Simulation summary

* Pt$_3$Cs$_2$Te$_4$ in Fmmm: r2SCAN+rVV10 formation energy per atom -0.72 eV per atom
* TaVC2 in R-3m, wavelength: 633, thickness: 10: GGA-PBEsol minimum principal-axis plasma energy ħω_p,min 4.98 eV, intermediate-to-maximum principal plasma frequency ratio 1, optical reflectivity at a wavelength of 633 nm 48 %, localised surface plasmon Q factor (−ε$_1$/ε$_2$) for 633 nm light 0.00, L* 74, redness (a*) 0.00
* Dy2ZrS4 in Cmmm, wavelength: 555, thickness: 200: PBEsol, for the best-conducting or the mean polarisation ħω_p of the lowest plasmon (most conductive polarisation or polarisation average) 1.72 eV
* GeTe in Pnma: r2SCAN+D4, averaged at 300 K ⟨m$_h$*⟩ 0.29 mₑ [measured: GeTe (R3m): hole mass 0.3 m_e (2e+20 carriers per cm³, density-of-states)]
* NaBe$_2$BO$_3$F$_2$ in Cc, gap: HSE06, wavelength: 589, thickness: 500: an independent-particle absorption spectrum (r2SCAN+rVV10, shifted to HSE06's gap) reciprocal dispersive power 90.8
* sulvanite Cu3NbS4 in P-43m, temperature: 600, bands: hse06, doping: 21: Boltzmann transport with scattering in proportion to the density of states (r2SCAN's bands fitted to HSE06's, with spin-orbit coupling) thermoelectric power for 10²¹ electrons/cm³ at 600 K assuming a relaxation time inversely proportional to the density of states -85 uV/K, thermopower at 600 K for hole doping of 10²¹ cm⁻³ in the DOS scattering model 65 uV/K
* Ti3Mo2 in I4/mmm: r²SCAN V/N 16.2 A^3/atom
* Sn$_3$O$_4$ in P2$_1$/c: a calculation of effective masses (r2SCAN on HSE06's structure, without spin-orbit coupling) hole effective mass in the lightest direction 0.62 mₑ, m$_h$* along the heaviest direction 8.18 mₑ, splitting between the top two valence bands at the VBM 0.68 eV, closest approach in energy of the next band to the lowest conduction band in the vicinity of the CBM 0.47 eV, minimum energy spacing between the highest and second-highest valence bands near the band edge 0.09 eV, splitting between the spin-up and spin-down conduction band minima 0.00 eV
* K2NiF4-type CdCs$_2$Cl$_4$: r2SCAN+rVV10 with independent particles and HSE06's gap high-frequency dielectric constant ε$_∞$ in the independent-particle approximation 2.88, reciprocal dispersive power 39.2, spread of the absorption onset energy E$_{onset}$ between polarisations 0.04 eV, theoretical maximum solar cell efficiency for a film 500 nm thick 0.0 %, α at λ = 589 nm 0.00 per μm
* YF$_3$ in R$\bar{3}$c: r2SCAN+rVV10 magnetic moment per atom 0.00 Bohr magnetons per atom
* Pd$_2$LuB$_2$C in I4/mmm: r²SCAN V/N 12.4 A^3/atom
* Ti2TaAu in P4/mmm: GGA-PBEsol Allen–Dynes logarithmic average frequency 13.5 meV, London magnetic penetration depth of the defect-free crystal 47 nm, intrinsic coherence length ξ$_0$ 233 nm, superconducting gap variation over the Fermi surface 58 %, product λ⟨ω²⟩ of EPC constant and mean square phonon frequency 187 meV²
* Y$_4$Nb$_3$O$_{16}$As in C2: G0W0 with spin-orbit coupling theoretical energy gap 6.13 eV
* TbKGeS$_4$ in P2$_1$: r2SCAN, at 0 K, by one route spontaneous polarisation 10.9 μC/cm²
* PtCs$_2$O in P$\bar{3}$m1: PET-MAD, harmonic (on a structure that the potential relaxed and DFT didn't) minimum optical mode frequency at Γ from a machine-learning force field (MLFF, imaginary modes negative) -53 cm^-1, highest Γ-point phonon frequency without LO-TO splitting (machine-learning potential) 477 cm^-1, lowest vibrational wavenumber among modes that double the unit cell (machine-learned force field, negative when imaginary) -126 cm^-1, MLIP minimum phonon frequency ω$_{min}$ (negative if imaginary, otherwise 0) -126 cm^-1, MLIP maximum phonon frequency 610 cm^-1
* Zr$_4$C$_3$S in R$\bar{3}$m: GGA-PBEsol calculated density 6.43 g/cm^3, DOS at the Fermi level 0.21 per eV per atom
* alpha-TiNBr: r2SCAN+D4 hole effective mass in the lightest direction 0.21 mₑ, splitting between the top two valence bands at the VBM 0.22 eV, conduction-band effective mass ratio in the layer plane (heaviest to lightest direction) 1.7, conduction-band effective mass in the lightest intralayer direction 0.23 mₑ
* LiNaSO$_4$ in I$\bar{4}$: r²SCAN calculated density 2.52 g/cm^3, energy relative to competing phases 24 meV per atom, cohesive energy (E$_{coh}$) 4.41 eV per atom [measured: LiNaSO4 (hexagonal, P31c): density 2.54 g/cm³]
* Ca2Pt2Be in Immm: r²SCAN room-temperature resistivity 10.3 micro-ohm cm
* Tl3NbO4 in Imm2: r²SCAN V/N 21.4 A^3/atom
* Hf$_2$S in P6$_3$/mmc: r2SCAN+rVV10, for the best-conducting or the mean polarisation ħω_p of the lowest plasmon (most conductive polarisation or polarisation average) 19.81 eV
* Ta$_2$SrO$_6$ in P$\bar{3}$1m: r²SCAN V/N 14.4 A^3/atom [measured: Ta2SrO6 (Pnma): volume 13.12 Å³/atom (diffraction)]
* Mn4Se3S in P-6m2: r2SCAN+rVV10 V/N 18.8 A^3/atom
* ZnKAs in P$\bar{6}$m2: r2SCAN+rVV10 formation energy per atom -0.58 eV per atom